First-principles data

We ran LDA on VTiSi2 (Cmmm) (ε_[001] = -1.5%, uniaxial) and found that its average volume per atom is 13.1 A^3/atom.

When Fe3Co3Ga2C (P4mm) (at 1.5 GPa) is calculated with PBE, the cell parameter a is 3.741 Å, the unit-cell parameter c is 7.125 Å, the ρ is 8.254 g/cm³, the average distance from each atom to its closest neighbor is 2.171 Å, the minimum distance from Ga to its nearest neighbors is 2.561 Å and the longest center-to-vertex distance in the Ga coordination polyhedron is 2.650 Å.

We ran PBEsol on ZnSiO3 (R3c) and found that its enthalpy of formation is -2.18 eV atom⁻¹. Experiment gives ZnSiO3 (phase not stated) a formation enthalpy of -1260 kJ/mol (298 K).

When tetragonal potassium niobate (ε_[110] = -1.5%, uniaxial) is calculated with GW (G₀W₀@PBE), the calculated min. direct gap is 3.705 eV.

We ran r2SCAN on TiV3O6 (R3) and found that its N(EF) is 0.664 states/eV per atom, its DOS spin polarization near EF is 3.58 % and its largest on-site spin moment is 1.542 Bohr magnetons.

We ran SevenNet-l3i5 (machine-learned potential) on Ge3Sb2S3Te3 (Cm) (-1.5% (100) biaxial strain) and found that its average volume per atom is 28.1 A^3/atom.

We ran MACE-MPA-0 (machine-learned potential) on PbAl2SnO6 (P4/mmm) and found that its VRH shear modulus G is 50.94 GPa, its Young's modulus E in the Hill approximation is 138.7 GPa, its elastic constant C11 is 211.8 GPa, its elastic constant C12 is 163.9 GPa, its elastic constant C13 is 123.8 GPa and its elastic constant C33 is 256.8 GPa.

When Ca2MgPbGe2 (P-4m2) (+2.4% biaxial strain in the (110) plane) is calculated with PBE, the cell parameter a is 5.078 Å, the unit-cell parameter c is 6.979 Å, the ρ is 4.219 g/cm³, the average distance from each atom to its closest neighbor is 3.073 Å, the minimum distance from Ca to its nearest neighbors is 3.106 Å and the longest center-to-vertex distance in the Ca coordination polyhedron is 3.654 Å.

When VW2 (Fmmm) (-1.6% (001) biaxial strain) is calculated with PBEsol, the cell parameter a is 3.049 Å, the unit-cell edge length b is 4.358 Å, the unit-cell parameter c is 13.18 Å, the ρ is 15.87 g/cm³, the average distance from each atom to its closest neighbor is 2.641 Å and the minimum distance from W to its nearest neighbors is 2.641 Å.

When In2GaAlO6 (Cm) is calculated with r2SCAN (remark: doubtful: it includes the strain energy of another functional's geometry), the enthalpy of formation is -2.18 eV atom⁻¹.

When tetragonal germanium dioxide is calculated with GW (G₀W₀@PBE), the calculated min. direct gap is 3.053 eV. When it is measured, the band gap is 4.68 eV (rutile, 10 K, optical absorption).

When WVS3Se (P3m1) is calculated with PBE, the net magnetic moment μ is 0.14 μ_B/atom.

We ran r2SCAN on Mo3IrCuAl3 (P3m1) (+2% (0001) biaxial strain) and found that its electronic density of states near the Fermi level (within about 0.2 eV) is 0.462 states/eV per atom.

We ran PBEsol on Cr2CN (R-3m) (non-spin-polarized) and found that its electronic density of states near the Fermi level (within about 0.4 eV) is 1.230 states/eV per atom and its energy relative to the FM-initialized state is 79.03 meV per Cr atom.

We ran PET-OMat-S (machine-learned potential) on Mg3CuO4 (Pm-3m) (+0.5% (001) biaxial strain) and found that its energy relative to the unstrained structure is 0.410 meV/atom and its mean biaxial stress (tension positive) is 1.334 GPa.

We ran PBEsol on InAs (indium arsenide) (P6_3mc) (at the lattice parameters of InSb) (remark: doubtful) and found that its elastic constant C44 is 18.25 GPa, its Poisson's ratio (Hill) is 0.071, its polycrystalline longitudinal elastic wave velocity vl is 3.109 km/s, its speed of sound (shear waves, polycrystal) is 2.113 km/s and its Debye temperature from elastic wave velocities is 210.5 K. When unstrained InAs (F-43m) is measured, the Poisson's ratio is 0.28 (polycrystal), the longitudinal speed of sound is 4.28 km/s and the transverse speed of sound is 2.35 km/s. When unstrained InAs (sphalerite, F-43m) is measured, the Debye temperature is 262 K (0 K).